Calculated properties

DFT (r2SCAN) predicts that Ba2RuZn4 (space group I4/mmm) (remark: metallic, and in good metals electrons carry most of the heat) has a bulk-to-shear modulus ratio of 3.13, a speed of sound (longitudinal) of 3.19 km/s, a S-wave velocity V$_{S}$ of 1.51 km/s, an average speed of sound of 1.70 km/s, a θ$_{D}$ of 165 K and a minimal lattice thermal conductivity (k$_{min}$) of 0.37 W/(m K).
DFT (r2SCAN) predicts that HfV2O7 (space group Pa-3) has a bulk-to-shear modulus ratio of 2.30, a speed of sound (longitudinal) of 5.77 km/s, a S-wave velocity V$_{S}$ of 3.02 km/s, an average speed of sound of 3.38 km/s, a θ$_{D}$ of 388 K and a minimal lattice thermal conductivity (k$_{min}$) of 0.98 W/(m K).
DFT (r2SCAN) gives Np2PON (space group P3m1) a bulk-to-shear modulus ratio of 1.68, a speed of sound (longitudinal) of 4.85 km/s, a S-wave velocity V$_{S}$ of 2.79 km/s, an average speed of sound of 3.10 km/s, a θ$_{D}$ of 360 K and a minimal lattice thermal conductivity (k$_{min}$) of 0.88 W/(m K).
DFT (r2SCAN) gives LaCuZnAs2 (space group P3m1) a bulk-to-shear modulus ratio of 3.92, a speed of sound (longitudinal) of 4.04 km/s, a S-wave velocity V$_{S}$ of 1.76 km/s, an average speed of sound of 1.99 km/s, a θ$_{D}$ of 215 K and a minimal lattice thermal conductivity (k$_{min}$) of 0.55 W/(m K).
r2SCAN+rVV10 gives SrGeSe3 (space group C2/m) a bulk-to-shear modulus ratio of 2.09, a speed of sound (longitudinal) of 3.44 km/s, a S-wave velocity V$_{S}$ of 1.86 km/s, an average speed of sound of 2.08 km/s, a θ$_{D}$ of 205 K and a minimal lattice thermal conductivity (k$_{min}$) of 0.44 W/(m K).
DFT (r2SCAN) gives tetragonal BaMg$_{6}$In$_{2}$ (space group P4/mmm) (remark: metallic, and in good metals electrons carry most of the heat) a bulk-to-shear modulus ratio of 1.70, a speed of sound (longitudinal) of 4.31 km/s, a S-wave velocity V$_{S}$ of 2.47 km/s, an average speed of sound of 2.75 km/s, a θ$_{D}$ of 274 K and a minimal lattice thermal conductivity (k$_{min}$) of 0.58 W/(m K).
r2SCAN+rVV10 predicts that orthorhombic Y$_{4}$BiSe$_{3}$ (space group Cmmm) (remark: metallic, and in good metals electrons carry most of the heat) has a bulk-to-shear modulus ratio of 1.87, a speed of sound (longitudinal) of 4.53 km/s, a S-wave velocity V$_{S}$ of 2.53 km/s, an average speed of sound of 2.82 km/s, a θ$_{D}$ of 285 K and a minimal lattice thermal conductivity (k$_{min}$) of 0.62 W/(m K).
DFT (r2SCAN) predicts that tetragonal YNb$_{2}$Ga$_{2}$ (space group I4/mmm) (remark: metallic, and in good metals electrons carry most of the heat) has a bulk-to-shear modulus ratio of 3.98, a speed of sound (longitudinal) of 4.68 km/s, a S-wave velocity V$_{S}$ of 2.03 km/s, an average speed of sound of 2.30 km/s, a θ$_{D}$ of 253 K and a minimal lattice thermal conductivity (k$_{min}$) of 0.67 W/(m K).
DFT (r2SCAN) gives tetragonal Ti$_{4}$InGe$_{7}$ (space group I$\bar{4}$m2) (remark: metallic, and in good metals electrons carry most of the heat) a bulk-to-shear modulus ratio of 1.50, a speed of sound (longitudinal) of 5.64 km/s, a S-wave velocity V$_{S}$ of 3.35 km/s, an average speed of sound of 3.71 km/s, a θ$_{D}$ of 433 K and a minimal lattice thermal conductivity (k$_{min}$) of 1.1 W/(m K).
DFT (r2SCAN) predicts that Gd6Zn23 (space group Fm-3m) (remark: metallic, and in good metals electrons carry most of the heat) has a bulk-to-shear modulus ratio of 1.80, a speed of sound (longitudinal) of 4.18 km/s, a S-wave velocity V$_{S}$ of 2.36 km/s, an average speed of sound of 2.63 km/s, a θ$_{D}$ of 302 K and a minimal lattice thermal conductivity (k$_{min}$) of 0.74 W/(m K).
DFT (r2SCAN) predicts that tetragonal MgCr$_{3}$Pd$_{12}$ (space group P4/mmm) (remark: metallic, and in good metals electrons carry most of the heat) has a bulk-to-shear modulus ratio of 2.96, a speed of sound (longitudinal) of 4.79 km/s, a S-wave velocity V$_{S}$ of 2.31 km/s, an average speed of sound of 2.60 km/s, a θ$_{D}$ of 315 K and a minimal lattice thermal conductivity (k$_{min}$) of 0.87 W/(m K).
DFT (r2SCAN) predicts that hexagonal MgMn$_{6}$As$_{4}$ (space group P$\bar{6}$m2) (remark: metallic, and in good metals electrons carry most of the heat) has a bulk-to-shear modulus ratio of 1.68, a speed of sound (longitudinal) of 4.43 km/s, a S-wave velocity V$_{S}$ of 2.55 km/s, an average speed of sound of 2.83 km/s, a θ$_{D}$ of 332 K and a minimal lattice thermal conductivity (k$_{min}$) of 0.82 W/(m K).
DFT (r2SCAN) gives tetragonal Ba$_{2}$Au$_{4}$Ga$_{3}$Si (space group P$\bar{4}$m2) (remark: metallic, and in good metals electrons carry most of the heat) a bulk-to-shear modulus ratio of 3.06, a speed of sound (longitudinal) of 3.22 km/s, a S-wave velocity V$_{S}$ of 1.53 km/s, an average speed of sound of 1.73 km/s, a θ$_{D}$ of 182 K and a minimal lattice thermal conductivity (k$_{min}$) of 0.44 W/(m K).
DFT (r2SCAN) gives Sc5Mg4Zr (space group P4/mmm) (remark: metallic, and in good metals electrons carry most of the heat) a bulk-to-shear modulus ratio of 2.07, a speed of sound (longitudinal) of 5.53 km/s, a S-wave velocity V$_{S}$ of 3.00 km/s, an average speed of sound of 3.35 km/s, a θ$_{D}$ of 348 K and a minimal lattice thermal conductivity (k$_{min}$) of 0.78 W/(m K).
DFT (r2SCAN) gives rhombohedral Ba$_{2}$Mg$_{15}$Zn$_{2}$ (space group R$\bar{3}$m) (remark: metallic, and in good metals electrons carry most of the heat) a bulk-to-shear modulus ratio of 1.57, a speed of sound (longitudinal) of 4.83 km/s, a S-wave velocity V$_{S}$ of 2.83 km/s, an average speed of sound of 3.14 km/s, a θ$_{D}$ of 318 K and a minimal lattice thermal conductivity (k$_{min}$) of 0.67 W/(m K).
r2SCAN+rVV10 predicts that monoclinic Ba$_{3}$SrCa$_{2}$Te$_{6}$ (space group C2/m) has a bulk-to-shear modulus ratio of 1.68, a speed of sound (longitudinal) of 3.63 km/s, a S-wave velocity V$_{S}$ of 2.09 km/s, an average speed of sound of 2.32 km/s, a θ$_{D}$ of 205 K and a minimal lattice thermal conductivity (k$_{min}$) of 0.38 W/(m K).
DFT (r2SCAN) predicts that Ta4NiGa (space group I422) (remark: metallic, and in good metals electrons carry most of the heat) has a bulk-to-shear modulus ratio of 2.40, a speed of sound (longitudinal) of 4.78 km/s, a S-wave velocity V$_{S}$ of 2.47 km/s, an average speed of sound of 2.77 km/s, a θ$_{D}$ of 326 K and a minimal lattice thermal conductivity (k$_{min}$) of 0.85 W/(m K).
r2SCAN+rVV10 gives 2H-niobium(IV) sulfide a bulk-to-shear modulus ratio of 1.55, a speed of sound (longitudinal) of 4.62 km/s, a S-wave velocity V$_{S}$ of 2.72 km/s, an average speed of sound of 3.01 km/s, a θ$_{D}$ of 333 K and a minimal lattice thermal conductivity (k$_{min}$) of 0.77 W/(m K). When it is measured, the Debye temperature is 304 K (powder, calorimetric, relaxation calorimetry).
DFT (r2SCAN) gives triclinic Gd$_{4}$Al$_{4}$O$_{11}$ (space group P1) a bulk-to-shear modulus ratio of 1.60, a speed of sound (longitudinal) of 6.68 km/s, a S-wave velocity V$_{S}$ of 3.90 km/s, an average speed of sound of 4.33 km/s, a θ$_{D}$ of 582 K and a minimal lattice thermal conductivity (k$_{min}$) of 1.6 W/(m K).
r2SCAN+rVV10 predicts that rhombohedral Zn(NO$_{3}$)$_{2}$ (zinc dinitrate) (space group R3) has a bulk-to-shear modulus ratio of 1.99, a speed of sound (longitudinal) of 4.51 km/s, a S-wave velocity V$_{S}$ of 2.48 km/s, an average speed of sound of 2.76 km/s, a θ$_{D}$ of 375 K and a minimal lattice thermal conductivity (k$_{min}$) of 1.1 W/(m K).
DFT (r2SCAN) predicts that cubic MnFeRuGe (space group F$\bar{4}$3m) (remark: metallic, and in good metals electrons carry most of the heat) has a bulk-to-shear modulus ratio of 1.84, a speed of sound (longitudinal) of 5.47 km/s, a S-wave velocity V$_{S}$ of 3.07 km/s, an average speed of sound of 3.42 km/s, a θ$_{D}$ of 435 K and a minimal lattice thermal conductivity (k$_{min}$) of 1.2 W/(m K).
DFT (r2SCAN) predicts that Sc8As3PS4 (space group R-3m) (remark: metallic, and in good metals electrons carry most of the heat) has a bulk-to-shear modulus ratio of 1.45, a speed of sound (longitudinal) of 6.77 km/s, a S-wave velocity V$_{S}$ of 4.06 km/s, an average speed of sound of 4.49 km/s, a θ$_{D}$ of 501 K and a minimal lattice thermal conductivity (k$_{min}$) of 1.2 W/(m K).
r2SCAN+rVV10 predicts that BaLaAs2S6 (space group P21/c) has a bulk-to-shear modulus ratio of 1.80, a speed of sound (longitudinal) of 3.81 km/s, a S-wave velocity V$_{S}$ of 2.15 km/s, an average speed of sound of 2.39 km/s, a θ$_{D}$ of 245 K and a minimal lattice thermal conductivity (k$_{min}$) of 0.53 W/(m K).
r2SCAN+rVV10 predicts that orthorhombic RbI$_{3}$ (rubidium triiodide) (space group Pnma) has a bulk-to-shear modulus ratio of 2.14, a speed of sound (longitudinal) of 2.05 km/s, a S-wave velocity V$_{S}$ of 1.10 km/s, an average speed of sound of 1.23 km/s, a θ$_{D}$ of 105 K and a minimal lattice thermal conductivity (k$_{min}$) of 0.19 W/(m K).
DFT (r2SCAN) gives Hf3Ni2RhAl3 (space group P-62m) (remark: metallic, and in good metals electrons carry most of the heat) a bulk-to-shear modulus ratio of 2.51, a speed of sound (longitudinal) of 5.04 km/s, a S-wave velocity V$_{S}$ of 2.57 km/s, an average speed of sound of 2.88 km/s, a θ$_{D}$ of 340 K and a minimal lattice thermal conductivity (k$_{min}$) of 0.89 W/(m K).
r2SCAN+U predicts that Li2CoSiO4 (space group Pna21) has a bulk-to-shear modulus ratio of 2.06, a speed of sound (longitudinal) of 6.92 km/s, a S-wave velocity V$_{S}$ of 3.76 km/s, an average speed of sound of 4.19 km/s, a θ$_{D}$ of 574 K and a minimal lattice thermal conductivity (k$_{min}$) of 1.7 W/(m K).
DFT (r2SCAN) gives IrPt (space group R-3m) (remark: metallic, and in good metals electrons carry most of the heat) a bulk-to-shear modulus ratio of 2.60, a speed of sound (longitudinal) of 4.68 km/s, a S-wave velocity V$_{S}$ of 2.36 km/s, an average speed of sound of 2.65 km/s, a θ$_{D}$ of 321 K and a minimal lattice thermal conductivity (k$_{min}$) of 0.87 W/(m K).
DFT (r2SCAN) gives cubic Cu$_{3}$SbF$_{12}$ (space group Im$\bar{3}$m) (remark: metallic, and in good metals electrons carry most of the heat) a bulk-to-shear modulus ratio of 2.66, a speed of sound (longitudinal) of 5.99 km/s, a S-wave velocity V$_{S}$ of 3.00 km/s, an average speed of sound of 3.36 km/s, a θ$_{D}$ of 410 K and a minimal lattice thermal conductivity (k$_{min}$) of 1.1 W/(m K).
r2SCAN+rVV10 predicts that monoclinic PtTiF$_{6}$ (space group C2/m) has a bulk-to-shear modulus ratio of 2.42, a speed of sound (longitudinal) of 3.25 km/s, a S-wave velocity V$_{S}$ of 1.68 km/s, an average speed of sound of 1.88 km/s, a θ$_{D}$ of 236 K and a minimal lattice thermal conductivity (k$_{min}$) of 0.65 W/(m K).
r2SCAN+rVV10 predicts that orthorhombic Rb$_{3}$Bi$_{5}$Cu$_{2}$S$_{10}$ (space group Pnnm) has a bulk-to-shear modulus ratio of 1.79, a speed of sound (longitudinal) of 3.46 km/s, a S-wave velocity V$_{S}$ of 1.96 km/s, an average speed of sound of 2.18 km/s, a θ$_{D}$ of 218 K and a minimal lattice thermal conductivity (k$_{min}$) of 0.47 W/(m K).
r2SCAN+rVV10 gives SnTeSe (space group C2/m) a bulk-to-shear modulus ratio of 1.91, a speed of sound (longitudinal) of 2.85 km/s, a S-wave velocity V$_{S}$ of 1.58 km/s, an average speed of sound of 1.76 km/s, a θ$_{D}$ of 170 K and a minimal lattice thermal conductivity (k$_{min}$) of 0.35 W/(m K).
DFT (r2SCAN) gives Ba4Sr2Ca3 (space group C2/m) (remark: metallic, and in good metals electrons carry most of the heat) a bulk-to-shear modulus ratio of 1.73, a speed of sound (longitudinal) of 2.60 km/s, a S-wave velocity V$_{S}$ of 1.48 km/s, an average speed of sound of 1.65 km/s, a θ$_{D}$ of 128 K and a minimal lattice thermal conductivity (k$_{min}$) of 0.21 W/(m K).